1. cubic MgScRhPd in F-43m, (1 1 0) face, 11.2 Å film: optB86b-vdW density of states within about 0.2 eV of the Fermi level 0.518 states/eV per atom
2. monoclinic Y4Co2Pd in C2/m: DFT-r2SCAN volume 21.6 Å³ per atom
3. Föppl-structure LiO, Bi dopant on a Li site (site 2 of 2), 1 in 16: DFT-r2SCAN lattice constant a 3.036 Å, lattice constant c 8.856 Å, mean distance from the doped site to its 6 nearest neighbours 2.141 Å, change in volume per atom 11.00 %
4. Mo2Rh2Pt5 in C2/m, (100) surface, 16.5 Å film: optB88-vdW work function 5.30 eV
5. monoclinic Rb4In4Po3Te in Cm: PET-MAD-S 1.6 (machine-learned potential) volume 41.0 Å³ per atom
6. monoclinic Fe2Ir in C2/m, (1 1 0) face, 7.9 Å film: DFT (LDA) density of states within about 0.2 eV of the Fermi level 1.327 states/eV per atom, spin polarisation near the Fermi level -18.39 %, largest spin moment on one atom 3.093 μB
7. monoclinic Sc2NO in C2/c: DFT-HSE06 theoretical band gap 0.00 eV
8. orthorhombic Zn3S2Te in Imm2: r2SCAN+SOC mean electron mass 0.16 electron masses
9. rhombohedral Rh4Co in R-3m, (10-11) face, 6.9 Å film: DFT-PBEsol work function 4.85 eV
10. tetragonal ZnV2O4: HSE12 (remark: not the ground state) largest spin moment on one atom 1.665 μB [experimental value: ordered moment 0.65 μB (for V, 1.8 K, neutron powder diffraction)]
11. orthorhombic Pd8GaGe2 in Immm, (0 0 1) face, 17.4 Å film: DFT-HSE06 density of states within about 0.2 eV of the Fermi level 0.264 states/eV per atom
12. cubic Ni2B in Fm-3m: DFT-PBEsol bulk modulus 252 GPa [experimental value: Ni2B (I4/mcm): bulk modulus 236.8 GPa (powder, high-pressure X-ray diffraction)]
13. Zr3GaC in Cmcm: HISS density of states within about 0.4 eV of the Fermi level 0.445 states/eV per atom
14. gamma′-Ni3Al, (3 1 1) face, 4.2 Å film: HSEsol net moment 0.46 μB per atom
15. Sr2CoMoO6 in I4/m: DFT (LDA) density of states within about 0.4 eV of the Fermi level 0.332 states/eV per atom, spin polarisation near the Fermi level -81.15 %, largest spin moment on one atom 2.511 μB
16. Ti2NiAu in P4mm: DFT-r2SCAN energy of formation -0.38 eV per atom
17. Ca2Mg5As3N2 in I4/mmm, neutral Mg vacancy (site 2 of 2), 24-atom cell, from the pure elements: MACE-MPA-0 (machine-learned potential) defect formation energy 3.33 eV
18. tetragonal ordered In0.6Al0.4As0.2Sb0.8 in I-4m2, (1 0 0) face, 4.5 Å film: DFT-r2SCAN electron affinity 3.98 eV
19. monoclinic Al6P5Sb in C2, (1 0 0) face, 17.7 Å film: BEEF-vdW electron affinity 4.57 eV
20. tetragonal BaSrCa2Sb2O in I4mm: DFT-r2SCAN lattice constant a 4.842 Å, lattice constant c 17.46 Å, density 4.579 g/cm³, mean distance to the nearest neighbour 2.807 Å, shortest distance between two atoms 2.425 Å
21. LaPdIn2, (001) surface slab, about 11 Å thick: rev-vdW-DF2 theoretical band gap 0.00 eV
22. BiTeSe4 in P2/m: DFT (LDA) (remark: without LO-TO splitting) top optical phonon 210 cm⁻¹
23. rhombohedral Ti5Al2CN2 in R-3m, Zr dopant on a Ti site (next to 6 N), 1 in 20: DFT-PBEsol substitution energy 0.47 eV
24. trigonal Ti3FeS6 in P-31c, neutral missing Fe atom, 40-atom cell, from the pure elements: r2SCAN+rVV10 (remark: doubtful: it includes the strain energy of another functional's geometry) defect formation energy 0.96 eV